Computed values

At the rMS-RPBEl level, CuRuW (I4mm, No. 107) (+1% equibiaxial strain in (110)) shows a density of states within about 0.2 eV of the Fermi level of 0.879 states/eV per atom and a mean Fermi velocity of 2.188 10⁵ m/s. At the MACE-MPA-0 (machine-learned potential) level, Cu₂PtPdO₄ (P2/m, No. 10) (uniaxial strain ∥ [001]: -1%) shows a volume of 11.4 Å³/atom. According to HISS, Ti3Pd2PtIn3 (P-62m) (+3.6% uniaxial strain along [0001]) (remark: doubtful) has an energy relative to the unstrained cell of 6.833 meV/atom and a uniaxial stress, positive in tension of 2.939 GPa. According to LDA, Pd₂CoSb₈ (P1̄, No. 2) has a density of states within about 0.4 eV of the Fermi level of 0.432 states/eV per atom. According to r²SCAN+rVV10, Si3N (Cmmm) has a formation energy of 0.58 eV/atom. In experiments on Pd3Fe (Pm-3m), the ordered moment is 3 μB (for Fe, a preliminary value, reduced to 0 K, by neutron diffraction, on an ordered as-cast sample). According to HISS, L12 Pd₃Fe (uniaxial strain ∥ [110]: -1.6%) (remark: doubtful: the cells may be in different spin or electronic states, so their differences needn't come from the stated change) has a density of states within about 0.2 eV of the Fermi level of 0.421 states/eV per atom, a spin polarisation near the Fermi level of -53.91 %, a largest spin moment on one atom of 3.643 μB, an energy relative to the unstrained cell of -60.94 meV/atom and a uniaxial stress, positive in tension of -2.316 GPa. At the SCAN+rVV10 level, AuS₂Br (C222₁, No. 20) (remark: doubtful) shows a hole mass (harmonic mean over directions) of 0.828 m_e. In the lab, unstrained Fe3Al (Fm-3m) shows a band gap of 0 eV (metallic, no gap). According to LDA (VWN), triiron aluminide (Fe₃Al) (Fm3̄m, No. 225) (uniaxial strain ∥ [110]: +1.5%) has a calculated band gap of 0.00 eV. Experimentally, ZrS3 (P21/m) has a hole mass of 0.87 m_e (along b, nano-ARPES). According to LDA, zirconium trisulphide (ZrS₃) (Cmcm, No. 63) has a hole mass (harmonic mean over directions) of 1.053 m_e. In the lab, unstrained CuScO2 (3-layer polytype, R-3m) shows an optical gap of 3.88 eV (powder, UV-vis absorption spectra). At the HSE level, 2H-CuScO₂ (P6₃/mmc, No. 194) ([112̄0]–[11̄00] shear strain: +3%) shows a calculated smallest direct gap of 3.792 eV, an energy relative to the unstrained cell of 2.805 meV/atom and a shear stress of 2.326 GPa. According to GGA-PBEsol, Bi₂Ti₃ScP₂ (P3m1, No. 156) (P3m1 site ordering, fraction of unlike pairs = 24%) (remark: doubtful: a label or description may not fit the structure that was computed) has a density of states within about 0.4 eV of the Fermi level of 0.644 states/eV per atom. According to HSE, PbNiF₆ (R3̄, No. 148) has a calculated band gap of 3.37 eV.